DFT results

r2SCAN+rVV10 gives tetragonal LuCoPO (P4/nmm) (-1.5% (001) biaxial strain) a net spin moment of 0.12 μ_B/atom.
mBEEF predicts that tetragonal LaNiGa3 (I4mm) has a near-Fermi-level density of states (DOS, window half-width ≈ 0.2 eV) of 0.475 states/eV per atom.
HSE06 predicts that hexagonal La2Cu2I (P-6m2) (remark: doubtful: it includes the strain energy of another functional's geometry) has a formation energy per atom of -0.67 eV per atom.
PBEsol gives fluorite CdF2 a mean atomic volume of 13.1 Å³/atom. In the lab, it shows a volume of 13.03 Å³/atom (diffraction).
BLYP gives tetragonal BaZrAg (P4/nmm) (remark: doubtful: it relaxed to a cell whose proportions differ from the given one's by over 8%) a near-Fermi-level density of states (DOS, window half-width ≈ 0.2 eV) of 1.516 states/eV per atom.
PBEsol predicts that trigonal Ti2TaAl3 (P-3m1) has a ρ(300 K) of 38.4 uOhm cm.
r2SCAN gives rhombohedral Sr2IrCu (R3m) a compression modulus of 30 GPa.
WC predicts that MgO (Fm-3m) (+2% uniaxial strain along [001]) has a calculated energy gap of 4.44 eV. Experimentally, unstrained MgO (Fm-3m) has a band gap of 7.67 eV (ground-state structure, not zinc-blende; at Γ).
HSE06 gives triclinic BaAgO4 (P-1) a mean atomic volume of 16.0 Å³/atom.
HSE06 gives cubic Rb2BiIO6 (Fm-3m) (remark: doubtful: two programs disagree under PBEsol) a calculated smallest direct gap of 3.068 eV.
MS-B86bl gives WP2 (Cmc21) a mean atomic volume of 14.6 Å³/atom. As measured, WP2 (Cmc21) has a volume of 14.64 Å³/atom (diffraction).
PBEsol gives hexagonal SrIr3B2 (P6/mmm) (cell parameters taken from BaIr3B2) a near-Fermi-level density of states (DOS, window half-width ≈ 0.2 eV) of 0.180 states/eV per atom.
r2SCAN predicts that zinc-blende CdTe (F-43m) (+4.5% uniaxial strain along [110], other dimensions held) has a strain energy per atom of 13.32 meV/atom and a uniaxial stress (tension positive) of 2.598 GPa.
HSE06 gives orthorhombic BaVN3 (Cmcm) (16 GPa) a mean atomic volume of 13.6 Å³/atom.
LDA gives trigonal K2GaO2F (P-3m1) (remark: doubtful: it includes the strain energy of another functional's geometry) a formation energy per atom of -2.26 eV per atom.
r2SCAN+rVV10 predicts that monoclinic PdGeS4 (P2/m) (4 GPa) (remark: without LO-TO splitting) has a highest optical phonon frequency at Γ of 369 cm-1.
HSE06@PBE gives cubic Na8Se3O (Pm-3m) a calculated energy gap of 2.55 eV.
PBEsol gives Sc3In2Al (P4/mmm) a mean atomic volume of 20.7 Å³/atom.
rev-vdW-DF2 predicts that tetragonal Sr4BiTeSBr (I-4m2) has a mean atomic volume of 34.9 Å³/atom.
HSE06 predicts that ilmenite-type ZnGeO3 (+2.4% (0001) biaxial strain) has a calculated smallest direct gap of 4.099 eV.
AM05 predicts that hexagonal CaNiSi2 (P63/mmc) has a mean atomic volume of 16.8 Å³/atom.
PET-OMAD-S (machine-learned potential) predicts that rhombohedral La2SbSe (R-3m) has a formation energy per atom of -1.53 eV per atom.
r2SCAN+rVV10 predicts that trigonal Ge3C (P3m1) has a near-Fermi-level density of states (DOS, window half-width ≈ 0.2 eV) of 0.147 states/eV per atom.
PBEsol gives orthorhombic ScIr2RhB2 (Cmmm) a frequency of the lowest Γ-point optical mode (negative values denote imaginary frequencies) of -55.38 cm-1.
PBEsol predicts that ZnCN2 (R-3m) has a static relative permittivity of 16.6.
HSE06 predicts that Nb4CN3 (P2/m) has a mean atomic volume of 10.6 Å³/atom.
TASK predicts that orthorhombic CaO2 (Immm) (-0.75% (100) biaxial strain) has a calculated smallest direct gap of 3.677 eV.
AM05 gives trigonal AlBP2 (P3m1) (ε_[11-20] = +2%, uniaxial) a calculated smallest direct gap of 1.110 eV.
PBEsol gives CaAl4O7 (C2/c) a Γ-point frequency of the computational cell's topmost phonon branch of 919.9 cm-1.
HISS predicts that chalcopyrite CdSiAs2 has a calculated energy gap of 1.89 eV. In experiments on CdSiAs2 (I-42d), the band gap is 1.55 eV.
r2SCAN gives orthorhombic CdP2 (ε_[010] = -1.5%, uniaxial) (remark: without LO-TO splitting) a highest optical phonon frequency at Γ of 465 cm-1. In experiments on unstrained CdP2 (P43212), the highest zone-centre phonon is 465.7 cm⁻¹ (single crystal, infrared reflectance).
MS0 predicts that cubic Mg2Sc6CO (Fm-3m) has a mean atomic volume of 19.1 Å³/atom.